Calculated properties

When BaSi2 (P-3m1) is measured, the volume is 25.20 Å³/atom (diffraction). EuGe2-type barium disilicide was studied in r2SCAN meta-GGA, where its volume per atom equals 25.6 Å3/atom.
As measured, LiCoO2 (R-3m) has a volume of 8.04 Å³/atom (298 K, diffraction). Within DFT (PBEsol), layered LCO is found to have a volume per atom of 7.9 Å3/atom.
Within optPBE-vdW, ordered SrScIn$_{0.75}$Ga$_{0.25}$ (space group I4mm) (uniaxial [110] strain of +2%) is found to have a volume per atom of 31.8 Å3/atom.
Within PET-OMat-S (machine-learned potential), SrCaGe2TeS3 (space group Pm) is found to have a volume per atom of 26.8 Å3/atom.
As measured, AgGa (Pm-3m) has a volume of 15.94 Å³/atom (diffraction). the Ag-Ga compound AgGa (space group P$\bar{6}$m2) was studied in DFT (PBEsol), where its volume per atom equals 16.5 Å3/atom.
Within r2SCAN meta-GGA, CrRh (space group P4/mmm) is found to have a volume per atom of 12.6 Å3/atom.
Within r2SCAN meta-GGA, GaB$_2$NSb$_2$ (space group P3m1) is found to have a volume per atom of 16.2 Å3/atom.
Within vdW-DF3-opt1, Na2CdGeSeS3 (space group Cm, monoclinic) is found to have a volume per atom of 21.5 Å3/atom.
barium magnesium fluoride (Ba$_2$MgF$_6$) (space group I4/mmm) (+1.5% equibiaxial strain in (001)) was studied in DFT (PBEsol), where its volume per atom equals 14.8 Å3/atom.
ordered Na$_{0.5}$Li$_{0.5}$SrCl$_3$ (space group R3) was studied in PET-OMAD-S (machine-learned potential), where its volume per atom equals 26.0 Å3/atom.
TiMnRhGe (space group F-43m) (+0.8% biaxial strain in the (001) plane) was studied in HISS, where its volume per atom equals 13.1 Å3/atom.
Within OFR2, the Nb-Fe-In compound NbFe$_2$In (space group Fm$\bar{3}$m) (-1% equibiaxial strain in (110)) is found to have a volume per atom of 13.7 Å3/atom.